lead zirconate titanate 50/50 [P4/mmm, no. 123]
functional: DFT-PBE
remark: doubtful
mean electron mass: 0.80 electron masses

trigonal barium silicide
functional: DFT-PBEsol
density of states within about 0.2 eV of the Fermi level: 0.377 states/eV per atom
mean Fermi velocity: 5.944 10⁵ m/s
shear modulus (Hill average): 38.09 GPa
Young's modulus (Hill average): 93.47 GPa
elastic constant C11: 116.6 GPa
elastic constant C12: 37.74 GPa

TlI-type TlCl [Cmcm]
functional: PET-OMAD-S (machine-learned potential)
volume: 29 Å³ per atom
measured: TlCl (Pm-3m): volume = 29.68 Å³/atom (diffraction)

LaYAl₂O₆ [P4/mmm, no. 123]
functional: DFT-PBE
mean electron mass: 0.52 electron masses

elemental gallium-II [I-43d, no. 220], +0.5% (111) biaxial strain
functional: DFT-r2SCAN
density of states within about 0.2 eV of the Fermi level: 0.369 states/eV per atom
energy relative to the unstrained cell: -0.226 meV/atom
mean in-plane stress, positive in tension: 0.094 GPa

Zn₄SSe₂Te [P3m1, no. 156], +0.8% (0001) biaxial strain
functional: DFT-PBE
mean electron mass: 0.10 electron masses

TiCrN₂ [P-6m2, no. 187]
functional: DFT-PBEsol
density of states within about 0.2 eV of the Fermi level: 0.499 states/eV per atom
mean Fermi velocity: 2.442 10⁵ m/s

In₈Se₅S₃ [P3m1, no. 156]
functional: MACE-MPA-0+D3(BJ) (machine-learned potential)
bulk modulus: 29 GPa

CdMnO₂ [R-3m, no. 166], under 5 GPa
functional: DFT-PBE
remark: doubtful
density of states within about 0.2 eV of the Fermi level: 0.166 states/eV per atom
spin polarisation near the Fermi level: 84.38 %

MgCdTe₂ [P3m1, no. 156]
functional: DFT-PBEsol
volume: 34 Å³ per atom

antimony tritelluride, 2D form, isotropic in-plane strain of +1%
functional: DFT-PBE
energy relative to the unstrained cell: 1.179 meV/atom
mean in-plane stress, positive in tension: 0.717 N/m

InGaP₂ [P-4m2, no. 115], constrained to the InGaAs₂ lattice
functional: DFT-PBEsol
bulk modulus: 42 GPa

Ga₂AlN₃ [P3m1, no. 156]
functional: DFT-PBEsol
calculated smallest direct gap: 2.413 eV
measured: Ga2AlN3 (alloy, P63mc): band gap = 4.09 eV (film, photoluminescence peak)

palladium
functional: DFT-PBE
density of states within about 0.2 eV of the Fermi level: 2.249 states/eV per atom
mean Fermi velocity: 2.744 10⁵ m/s
shear modulus (Hill average): 43.30 GPa
Young's modulus (Hill average): 119.6 GPa
elastic constant C11: 200.7 GPa
elastic constant C12: 152.1 GPa
measured: shear modulus = 46.1 GPa (fcc), Young's modulus = 117 GPa (cold worked), C11 = 227 GPa (single crystal), C12 = 176 GPa (cubic, single crystal, 298 K, adiabatic)

HfSi5N8 [I-4]
functional: MACE-MPA-0 (machine-learned potential)
energy of formation: -1.0 eV per atom

Pb₂Pd₃Ge [R-3m, no. 166]
functional: SevenNet-0 (machine-learned potential)
shear modulus (Hill average): 13.26 GPa
Young's modulus (Hill average): 37.86 GPa
elastic constant C11: 104.9 GPa
elastic constant C12: 68.48 GPa
elastic constant C13: 74.65 GPa
elastic constant C33: 160.9 GPa

wurtzite CdSe [P63mc]
functional: DFT-PBE
bulk modulus: 45 GPa
measured: bulk modulus = 53 GPa (wurtzite)

aluminium nitride, -0.8% axial strain in the [11-20] direction
functional: PBE+D3(BJ)
volume: 10 Å³ per atom
measured: unstrained AlN (P63mc): volume = 10.43 Å³/atom (diffraction)

CaSnS₂ [R-3m, no. 166]
functional: DFT-PBEsol
density: 3.945 g/cm³
mean distance to the nearest neighbour: 2.843 Å
lattice constant a: 4.027 Å
lattice constant c: 20.05 Å
mean distance from the Sn site to its 6 nearest neighbours: 2.904 Å

Cd₂Hg₂S₃Se [P3m1, no. 156]
functional: MACE-MPA-0 (machine-learned potential)
bulk modulus: 46 GPa

antifluorite Na2Se [Fm-3m]
functional: PW91
calculated band gap: 2.1 eV

TlGaSeTe [P63mc]
functional: PBE+D3(BJ)
energy of formation: -0.2 eV per atom

ZnAl₂P₂I₂ [C2, no. 5], +1% (001) biaxial strain
functional: DFT-PBE
volume: 29 Å³ per atom

Cd₂SeTe [R3m, no. 160]
functional: DFT-PBE
density: 5.432 g/cm³
mean distance to the nearest neighbour: 2.732 Å
lattice constant a: 4.535 Å
lattice constant c: 22.21 Å
mean distance from the Cd site to its 4 nearest neighbours: 2.779 Å

Mg₃Zn₃SSe₅ [Cm, no. 8], +2.25% (001) biaxial strain
functional: DFT-r2SCAN
calculated smallest direct gap: 2.024 eV

SrCaCd₄P₄ [C2/m, no. 12]
functional: DFT-r2SCAN
mean distance from the P site to its 7 nearest neighbours: 2.839 Å

stannic sulfide [Fd-3m, no. 227], +2.25% (001) biaxial strain, out-of-plane dimension fixed
functional: DFT-PBE
mean distance to the nearest neighbour: 2.605 Å
shortest distance from Sn to its first shell of neighbours: 2.605 Å
longest distance from Sn to its first shell of neighbours: 2.629 Å

2H-tungsten(IV) selenide [P6₃/mmc, no. 194], under 1.5 GPa
functional: MACE-MPA-0+D3(BJ) (machine-learned potential)
volume: 20 Å³ per atom
measured: WSe2 (P63/mmc) at ambient pressure: volume = 20.15 Å³/atom (diffraction)

MoReS₂Te₂ [Imm2, no. 44], +2% (010) biaxial strain, out-of-plane dimension fixed
functional: DFT-PBE
remark: doubtful
density of states within about 0.4 eV of the Fermi level: 0.419 states/eV per atom

RuCo₂Cu [C2/m, no. 12], +1.2% axial strain in the [010] direction
functional: DFT-PBEsol
remark: not the ground state
volume: 11 Å³ per atom

Ta2NbSi6 [C222]
functional: DFT (LDA)
density of states within about 0.2 eV of the Fermi level: 0.363 states/eV per atom

PbFe₂SnO₆ [Fm-3m, no. 225]
functional: DFT-PBEsol
density of states within about 0.2 eV of the Fermi level: 0.406 states/eV per atom
spin polarisation near the Fermi level: -5.19 %
largest spin moment on one atom: 2.661 μB